Computed values

Q: What does r²SCAN+SOC give for the (010) orthorhombic Pd₂SrSb surface in Pnma (d_slab = 10.6 Å)?
A: The work function Φ is 3.61 eV.

Q: What does r²SCAN+rVV10 give for the (100) tetragonal Pd₇V surface in I4/mmm (d_slab = 7.7 Å)?
A: The work function Φ is 4.96 eV.

Task: estimate the GGA-PBEsol result for the (100) tetragonal PtIr₂Fe surface in I-4m2 (d_slab = 7.6 Å).
Answer: work function Φ 5.32 eV

Q: What does r²SCAN give for the (100) surface of YCoSi in P4/nmm (5.9 Å film)?
A: The work function Φ is 3.33 eV.

Q: What does GGA-PBEsol give for the (100) tetragonal In₂AgAu₆ surface in P4₂/mnm (d_slab = 17.8 Å)?
A: The work function Φ is 4.57 eV.

Task: estimate the GGA-PBEsol result for the (11-20) surface of V4ZnAlC2 in P-6m2 (7.2 Å film).
Answer: work function Φ 3.79 eV

Task: estimate the mTASK result for the (11-20) rhombohedral Ni₂MoSi₃ surface in R3m (d_slab = 7.5 Å).
Answer: work function Φ 4.30 eV

Q: What does rev-vdW-DF2 give for the (001) monoclinic Sn₂Au₂Pd surface in C2/c (d_slab = 9.8 Å)?
A: The work function Φ is 4.71 eV.

Task: estimate the LDA result for a two-dimensional structure of hexagonal VSe₂ in P-6m2 (layer number N = 1).
Answer: work function Φ 5.75 eV
When VSe2 (P-3m1) is measured, the work function is 5 eV (film, 1 layer, 300 K, synchrotron photoemission).

Task: estimate the r²SCAN result for the (001) tetragonal IrSc₂O₆ surface in P4₂/mnm (d_slab = 14.0 Å).
Answer: work function Φ 3.92 eV

Q: What does GGA-PBEsol give for a neutral Hf vacancy in a sheet of HfSe₃ (32 atoms per supercell)?
A: The work function Φ is 5.35 eV.

Q: What does SOGGA give for the (010) monoclinic Y₆C₂NTe₃ surface in C2/m (d_slab = 11.3 Å)?
A: The work function Φ is 3.22 eV.